r2SCAN+rVV10 run on GaInTe4Tl2 (space group P4/nbm) finished: volume per atom = 31.8 Å³/atom
hybrid DFT (HSE06) run on BeBr4Se4Zn5 (space group P-42m) finished: volume per atom = 27.1 Å³/atom
DFT (PBEsol) run on CrB-type calcium monosilicide finished: volume per atom = 23.0 Å³/atom; vs measured: volume = 24.22 Å³/atom (diffraction)
r2SCAN+rVV10 run on NaYSnTe3 (space group Imm2) finished: volume per atom = 31.5 Å³/atom
hybrid DFT (HSE06) run on As4Ga3GeLa2NaO2 (space group P3m1) finished: volume per atom = 22.2 Å³/atom
DFT (r2SCAN) run on B6Mg4O12Te (space group I-43m) finished: volume per atom = 10.3 Å³/atom
r2SCAN+U run on LiNbO3-type MgTiO3 (space group R3c) finished: volume per atom = 10.2 Å³/atom; vs measured: MgTiO3 (R-3): volume = 10.25 Å³/atom (diffraction)
DFT (r2SCAN) run on Ca2Pb3O8 (space group C2/m) finished: volume per atom = 16.2 Å³/atom